Simulation summary

Compound	Symmetry	Method	Average volume per atom [Å³ per atom]	experiment
Ba1 Cu2 Sb2	I4/mmm, no. 139	DFT-r2SCAN	24.2	-
NaCl-type tin monosulfide	-	vdW-DF3-opt2	24.5	volume 24.39 Å³/atom (diffraction)
Cs2YF5	P4/mmm	DFT-r2SCAN	25.2	-
Al1 Ru2 Sb1	Fm-3m, no. 225	DFT-r2SCAN	14.9	-
Se4 Ti1 Zr1	P2/c, no. 13	r2SCAN+rVV10	23.9	Se4 Ti1 Zr1 (P2/m): volume 23.13 Å³/atom (diffraction)
wurtz-stannite AgCd2GaSe4	Pmn21, no. 31	r2SCAN+rVV10	26.4	-
B1 F5 Mg1	Cmc21, no. 36	r2SCAN+rVV10	13.3	-
Mo1 O6 Rb2 Se1	R3m, no. 160	DFT-r2SCAN	16.0	Mo1 O6 Rb2 Se1 (Pnma): volume 17.39 Å³/atom (diffraction)